Task: estimate the PET-OMat-S+D3(BJ) (machine-learned potential) result for a two-dimensional structure of As6SSe4Te4.
Answer: ΔEf -0.02 eV per atom

Q: What does r²SCAN+rVV10 give for Ba2HfZrSe6 in P-3m1?
A: The calculated bandgap is 0.00 eV.

Task: estimate the RPBE result for the tungsten molybdenum carbide WMoC in Pnc2 (ε_[100] = +2%, uniaxial).
Answer: density of states N(E) averaged over approximately EF ± 0.4 eV 0.530 states/eV per atom

Task: estimate the LDA result for MoReC2Te2 in P2/m.
Answer: density of states N(E) averaged over approximately EF ± 0.2 eV 0.475 states/eV per atom

Task: estimate the PBE+U result for CoMnO6Sb in P4_2nm.
Answer: highest spin moment of any atom 3.240 μB

Q: What does LDA give for Fe2CoNi in Pmmm (+0.5% uniaxial strain along [010])?
A: The density of states N(E) averaged over approximately EF ± 0.2 eV is 1.648 states/eV per atom, the Fermi-surface average of vF is 1.981 10⁵ m/s, the spin polarization around the Fermi energy is 35.35 % and the highest spin moment of any atom is 1.711 μB.

Q: What does PBE+D3(BJ) give for the niobium tungsten sulfide NbWS4 in Cm (biaxial ε∥ = +1.2%, (100) plane)?
A: The cell volume per atom is 18.1 Å^3/atom.

Task: estimate the Tersoff (force field) result for R8 Ge in R-3.
Answer: cell volume per atom 20.9 Å^3/atom
Experimentally, Ge (Fd-3m) has a volume of 22.64 Å³/atom (298 K, diffraction).

Q: What does GLLB-SC give for Mo2S3Se in P21/m (+2.4% biaxial strain in the (001) plane)?
A: The calculated smallest direct gap is 1.440 eV.

Task: estimate the PET-OMat-S (machine-learned potential) result for Mg2ZnO3 in P-3m1 (-1% biaxial strain in the (0001) plane) (remark: without LO-TO splitting).
Answer: highest phonon wavenumber at q = 0 (without LO–TO splitting) 607 cm-1

Task: estimate the PBE result for ordered Cd0.5Mg0.25Zn0.25S0.5Se0.5 in Fmm2 (ε_[010] = -0.8%, uniaxial).
Answer: a-axis lattice constant 8.294 Å, b lattice parameter 8.295 Å, lattice constant c 11.84 Å, calculated density 4.375 g/cm^3, average nearest-neighbor distance 2.472 Å and smallest first-neighbour distance of selenium 2.482 Å

Q: What does PBE0@PBE give for AlAs2In2Sb in Imm2?
A: The calculated smallest direct gap is 1.327 eV.

Q: What does LDA give for germanium carbide in R-3m (at the lattice parameters of SiC)?
A: The frequency of the lowest Γ-point optical mode (negative values denote imaginary frequencies) is 129.3 cm-1.

Task: estimate the PBE result for LuGaAl2O6 in R3.
Answer: ε(0) 14.4

Task: estimate the PBE result for the scandium gallium aluminum oxide ScGaAl2O6 in R3 (+4.5% biaxial strain parallel to (0001), zero out-of-plane strain) (remark: without LO-TO splitting).
Answer: highest phonon wavenumber at q = 0 (without LO–TO splitting) 597 cm-1

Q: What does LDA give for M'-type yttrium tantalate (biaxial ε∥ = -1.2%, (010) plane)?
A: The calculated smallest direct gap is 4.263 eV.
When unstrained YTaO4 (C2/c) is measured, the optical gap is 5.0 eV (single crystal, absorption edge from Tauc plots of polarized transmittance).

Task: estimate the r2SCAN result for H2CoO2 in P-3m1 (-0.5% biaxial strain in the (0001) plane).
Answer: calculated bandgap 0.00 eV

Q: What does EAM (force field) give for intermetallic CoCu5 in P-3m1?
A: The arithmetic mean of the Voigt and Reuss shear moduli is 51.90 GPa, the polycrystalline Young's modulus (Hill) is 138.1 GPa, the elastic constant C11 is 230.8 GPa, the elastic constant C12 is 101.7 GPa, the elastic constant C13 is 79.77 GPa and the elastic constant C33 is 237.9 GPa.

Task: estimate the PBE result for In2Ga2AlSb5 in R3m (+0.75% biaxial strain in the (0001) plane).
Answer: strain perpendicular to the (0001) plane -0.395 %

Q: What does PBE give for the iron nickel fluoride FeNiF4 in Cmmm?
A: The arithmetic mean of the Voigt and Reuss shear moduli is 33.13 GPa, the polycrystalline Young's modulus (Hill) is 89.78 GPa and the highest spin moment of any atom is 3.426 μB.

Task: estimate the optB88-vdW result for TaS2 in R-3m.
Answer: density of states N(E) averaged over approximately EF ± 0.2 eV 0.531 states/eV per atom, Fermi-surface average of vF 4.931 10⁵ m/s, orientationally averaged unscreened plasma frequency 4.520 eV, unscreened plasma energy in the basal plane 5.443 eV, bare c-axis plasma frequency ωp,c 1.430 eV and direction-averaged ρλ 14.04 10⁻¹⁶ Ω m²
When TaS2 (P63/mmc) is measured, the plasma energy is 2.98 eV (roughly, in the basal plane, from the integrated optical conductivity, on a single crystal) and the plasma energy is 2.98 eV (single crystal, in the basal plane, in-plane reflectivity).

Task: estimate the r2SCAN result for intermetallic AgCu5AlSn in R3m.
Answer: density of states N(E) averaged over approximately EF ± 0.2 eV 0.239 states/eV per atom

Task: estimate the PBE+D3 result for jadeite (AlNaO6Si2) (biaxial ε∥ = +1.5%, (001) plane).
Answer: calculated smallest direct gap 5.376 eV

Q: What does PBE+D3+SOC give for Ca4OSb2 in I4/mmm (at the lattice parameters of Ca4As2O)?
A: The calculated smallest direct gap is 0.895 eV.

Q: What does PBEsol give for intermetallic MnFePtCo in P4mm (biaxial ε∥ = -2.4%, (100) plane) (remark: doubtful)?
A: The density of states N(E) averaged over approximately EF ± 0.4 eV is 0.965 states/eV per atom, the highest spin moment of any atom is 3.128 μB, the strain energy per atom is 14.23 meV/atom and the avg. in-plane stress (+ = tension) is -7.242 GPa.

Task: estimate the PBEsol result for C3Si2Ta in I-4m2.
Answer: cell volume per atom 11.6 Å^3/atom

Q: What does Tersoff (force field) give for CSi7 in P3m1 (ε_[11-20] = -0.8%, uniaxial)?
A: The strain energy per atom is 0.432 meV/atom and the uniaxial tensile stress (negative in compression) is -0.995 GPa.

Task: estimate the PBE0 result for the calcium titanium tin oxide Ca2TiSnO6 in P4/mmm.
Answer: calculated smallest direct gap 4.712 eV

Task: estimate the PBE result for the lanthanum bismuth copper sulfide LaBiCuS4 in I4mm (under 15 GPa pressure).
Answer: cell volume per atom 18.8 Å^3/atom

Q: What does optB88-vdW give for HfMoN2 in P-6m2?
A: The cell volume per atom is 10.9 Å^3/atom.

Q: What does PET-MAD-S 1.6 (machine-learned potential) give for MoGeSi in Cmcm (+2% biaxial strain in the (010) plane)?
A: The cell volume per atom is 14.6 Å^3/atom.

Task: estimate the LDA result for intermetallic GaAl2 in P-3m1 (biaxial ε∥ = +1.2%, (0001) plane).
Answer: density of states N(E) averaged over approximately EF ± 0.2 eV 0.384 states/eV per atom, Fermi-surface average of vF 13.84 10⁵ m/s, strain energy per atom 0.808 meV/atom and avg. in-plane stress (+ = tension) 0.479 GPa